DFT results

Task: estimate the HSE06 result for Al2 B1 In1 N4 [P-42m, #111] (ε_[001] = +2.4%, uniaxial).
Answer: theoretical E<sub>g</sub> 3.39 eV

Task: estimate the PBEsol result for ordered Rb<sub>2</sub>S<sub>0.5</sub>Se<sub>0.5</sub> [P4/mmm, #123].
Answer: electron effective mass m* 0.32 m0

Task: estimate the rev-vdW-DF2 result for Pt1 S1 Te1 [P3m1, #156].
Answer: mean atomic volume 21.6 Å3/atom

Task: estimate the PBEsol result for Ir1 O4 W1 [I4<sub>1</sub>md, #109].
Answer: net magnetization 0.16 μ_B/atom

Task: estimate the r²SCAN result for CsK2Co3Se6 [C2/m].
Answer: mean atomic volume 22.2 Å3/atom

Task: estimate the PET-OMat-S (machine-learned potential) result for Cr1 Nb4 [I4/m, #87].
Answer: ΔH<sub>f</sub> 0.08 eV/atom

Task: estimate the PBEsol result for Pd1 Rh2 Si2 [P4/mbm, #127].
Answer: ΔH<sub>f</sub> -0.79 eV/atom

Task: estimate the PET-OMat-S (machine-learned potential) result for AuAg2Sn [P3m1] (remark: without LO-TO splitting).
Answer: top zone-centre optical mode 148 1/cm

Task: estimate the HSE06 result for K3LuV2O8 [P-3m1].
Answer: theoretical lowest direct band-gap energy E<sub>dir</sub> 5.113 eV

Q: What does PBEsol give for ordered Sc<sub>0.4</sub>In<sub>0.4</sub>Ga<sub>0.2</sub>N [R-3m, #166]?
A: The elastic stiffness c33 is 379.9 GPa, the elastic stiffness c44 is 86.34 GPa, the polycrystalline Poisson's ratio ν (Hill average) is 0.286, the polycrystalline longitudinal sound velocity is 7.048 km/s, the transverse sound velocity v<sub>t</sub> of the polycrystalline aggregate is 3.859 km/s and the Debye temperature from elastic constants is 570.1 K.

Q: What does SCAN+rVV10 give for Hf1 N2 O1 Zr1 [I4mm, #107]?
A: The mean atomic volume is 17.3 Å3/atom.

Task: estimate the SG4 result for CoSn2 [I4/mcm] (+3% uniaxial strain along [110]).
Answer: mean atomic volume 18.0 Å3/atom
Experimentally, unstrained CoSn2 (I4/mcm) has a volume of 18.42 Å³/atom (diffraction).

Q: What does r²SCAN give for Ti2ZrVGe2 [P-4m2] (-1.5% biaxial strain in the (001) plane, other dimensions held) (remark: without LO-TO splitting)?
A: The top zone-centre optical mode is 340 1/cm.

Q: What does vdW-DF-cx give for Ir1 Pt4 [I4/m, #87] (ε_[110] = +2%, uniaxial)?
A: The mean atomic volume is 15.0 Å3/atom.

Q: What does PBEsol give for Hf2WAl3 [R-3m] (+3% uniaxial strain along [0001], other dimensions held)?
A: The density of states within about 0.2 eV of the Fermi energy is 0.662 states/eV per atom, the E<sub>strain</sub> is 12.62 meV per atom and the uniaxial stress (tension positive) is 7.632 GPa.

Q: What does PBEsol give for LaYOs4 [F-43m]?
A: The density of states within about 0.2 eV of the Fermi energy is 1.145 states/eV per atom, the Hill shear modulus is 12.50 GPa, the E<sub>VRH</sub> is 36.78 GPa, the elastic stiffness c11 is 214.8 GPa, the elastic stiffness c12 is 210.8 GPa and the elastic stiffness c44 is 32.63 GPa.

Q: What does PBEsol give for Cu3 Ti1 [I4/mmm, #139] (in the TiAl<sub>3</sub> lattice)?
A: The density of states within about 0.2 eV of the Fermi energy is 0.980 states/eV per atom, the mean Fermi velocity ⟨v<sub>F</sub>⟩ is 2.420 10⁵ m/s, the spin polarisation near the Fermi level is 20.86 % and the maximum site-projected spin moment is 0.404 μ_B.

Task: estimate the HSE06 result for Al1 Mg2 Nb1 O6 [R3, #146].
Answer: theoretical lowest direct band-gap energy E<sub>dir</sub> 5.629 eV and directionally averaged hole effective mass (harmonic mean) 1.596 m0

Q: What does rev-vdW-DF2 give for ordered BaSe<sub>0.5</sub>S<sub>0.25</sub>Te<sub>0.25</sub> [Pmmm, #47]?
A: The formation energy referenced to the Pmmm phases of Ba<sub>4</sub>Se<sub>3</sub>Te and Ba<sub>4</sub>S<sub>3</sub>Te is -4.530 meV per atom.

Task: estimate the rev-vdW-DF2 result for H1 Se1 Tl1 [I4mm, #107] (remark: without LO-TO splitting).
Answer: top zone-centre optical mode 2176 1/cm

Q: What does r²SCAN give for chalcopyrite CuBSe<sub>2</sub> (ε_[001] = -3%, uniaxial)?
A: The E<sub>strain</sub> is 4.065 meV per atom and the uniaxial stress (tension positive) is -2.464 GPa.

Q: What does HSE06 give for chalcopyrite silver gallium disulfide [I-42d, #122] (ε_[110] = -1.2%, uniaxial)?
A: The lowest zone-centre optic mode frequency (negative when imaginary) is 39.80 1/cm.

Q: What does PBEsol give for CoTe5 [P2/m]?
A: The average Co-site bond length (6 nearest neighbors) is 2.658 Å.

Q: What does PET-OMat-S (machine-learned potential) give for Co3 Si4 V1 [R3, #146] (remark: without LO-TO splitting)?
A: The top zone-centre optical mode is 446 1/cm.

Task: estimate the r²SCAN+D3(BJ) result for Ba<sub>2</sub>SnO<sub>4</sub> (dibarium stannate) [Pbam, #55].
Answer: electron effective mass m* 0.41 m0

Q: What does r²SCAN give for Nb [Im-3m] (-1% biaxial strain in the (001) plane)?
A: The basal-plane ρλ is 3.907 10⁻¹⁶ Ω m², the ρλ along the c-axis is 3.988 10⁻¹⁶ Ω m², the E<sub>strain</sub> is 3.049 meV per atom and the avg. in-plane stress (+ = tension) is -2.560 GPa.

Q: What does MACE-MPA-0 (machine-learned potential) give for CaLi2As2 [P-3m1]?
A: The lowest zone-centre optic mode frequency (negative when imaginary) is 92.35 1/cm.

Task: estimate the OFR2 result for Ca1 Ga1 Sr1 Zn1 [F-43m, #216] (in the SrCaMgGa lattice).
Answer: density of states within about 0.2 eV of the Fermi energy 0.644 states/eV per atom

Q: What does HSE06 give for F3 O4 P1 Pb3 [P1, #1]?
A: The theoretical lowest direct band-gap energy E<sub>dir</sub> is 5.265 eV.

Q: What does LDA give for Sn2HfSiO8 [Cmmm] (remark: doubtful: it includes the strain energy of another functional's geometry)?
A: The ΔH<sub>f</sub> is -2.65 eV/atom.

Q: What does r²SCAN+D3(BJ)-ATM give for Cl2 Cs2 I2 Mg1 [I4/mmm, #139] (ε_[100] = -1.5%, uniaxial)?
A: The E<sub>strain</sub> is 0.571 meV per atom and the uniaxial stress (tension positive) is -0.337 GPa.

Q: What does r²SCAN give for Ag1 Ni1 Pt1 W1 [I-4m2, #119] (in the WRhPtNi lattice)?
A: The density of states within about 0.2 eV of the Fermi energy is 0.762 states/eV per atom, the mean Fermi velocity ⟨v<sub>F</sub>⟩ is 2.855 10⁵ m/s, the maximum site-projected spin moment is 0.000 μ_B, the direction-averaged ω<sub>p</sub> is 3.889 eV, the basal-plane Drude plasma energy ħω_p is 4.458 eV and the bare c-axis plasma frequency ω<sub>p</sub>,c is 2.372 eV.